Simulation summary

[DFT (r2SCAN)] MgZrN2 (space group I41/amd, no. 141): average volume per atom = 11 Å3/atom
[DFT (r2SCAN)] Sb2S3 (space group R-3m, no. 166): average volume per atom = 25 Å3/atom [experimental value: Sb2S3 (Pnma): volume 24.37 Å³/atom (diffraction)]
[DFT (r2SCAN)] BiAuTe (space group Pca21, no. 29): average volume per atom = 30 Å3/atom
[DFT (r2SCAN)] Li2CdGe (space group F-43m, no. 216): average volume per atom = 17 Å3/atom
[DFT (PBEsol)] LuPtAu (space group I4mm): average volume per atom = 19 Å3/atom
[DFT (r2SCAN)] TiBe5 (space group P6/mmm, no. 191): average volume per atom = 9 Å3/atom
[r2SCAN+rVV10] CaBiS2I (space group C2/m, no. 12): average volume per atom = 29 Å3/atom
[DFT (r2SCAN)] Nb6GeSb (space group Pm-3, no. 200): average volume per atom = 18 Å3/atom
[r2SCAN+rVV10] Cs2AgPBr6 (space group Fm-3m): average volume per atom = 31 Å3/atom
[DFT (r2SCAN)] Pt2ZnGa (space group P4/mmm, no. 123): average volume per atom = 14 Å3/atom
[DFT (r2SCAN)] K2CaSiO4 (space group I-4, no. 82): average volume per atom = 16 Å3/atom
[r2SCAN+rVV10] BiClF2 (space group P-3m1, no. 164): average volume per atom = 20 Å3/atom
[r2SCAN+rVV10] Zn2PoO3Br2 (space group Pccn, no. 56): average volume per atom = 20 Å3/atom
[r2SCAN+rVV10] K2PbSnSb2 (space group P3m1, no. 156): average volume per atom = 37 Å3/atom
[r2SCAN+rVV10] GaSn2Br5 (space group P21/c, no. 14): average volume per atom = 32 Å3/atom
[r2SCAN+D4] Cd6Se5Br2 (space group I-4m2, no. 119): average volume per atom = 30 Å3/atom